DFT results

formula & space group & experiment & theory & result \\
\hline
hcp Ni & - & - & PBE & formation energy 0.0 eV/atom \\
Ba$_{2}$PdF$_{6}$ & Cmce & volume 18.02 Å³/atom (diffraction) & r²SCAN & volume 16 Å³/atom \\
BaY2CoO5 & Immm & - & r²SCAN+U & density 6.04 g/cm³; energy above competing phases 10 meV/atom \\
Pt2GeSi & Pmn21 & - & r²SCAN & density 12.94 g/cm³; energy above competing phases 17 meV/atom; cohesive energy 5.55 eV/atom; states at Fermi level 0.22 per eV per atom \\
TeOF$_{2}$ & Pca2$_{1}$ & - & r²SCAN+D4 & formation energy -1.8 eV/atom \\
CrV$_{2}$O$_{6}$ & Pc & - & r²SCAN & formation energy -2.5 eV/atom \\
Th$_{4}$C$_{3}$ & Pm-3m & - & r²SCAN & bulk modulus 118 GPa \\
AcNbO$_{4}$ & I4$_{1}$/a & - & r²SCAN & electronic permittivity by r2SCAN 4.06 \\
ThNbN$_{2}$ & Pnma & - & r²SCAN & formation energy -1.6 eV/atom \\
SiB$_{2}$O$_{5}$ & I-4 & - & r²SCAN & density 1.09 g/cm³; energy above competing phases 66 meV/atom; cohesive energy 6.56 eV/atom \\
NaWF4 & C2/c & - & r²SCAN & formation energy -2.6 eV/atom \\
BaI$_{2}$ & P-3m1 & BaI2 (PbCl2 type, Pnma): formation enthalpy -605 kJ/mol & r²SCAN & formation energy -2.0 eV/atom \\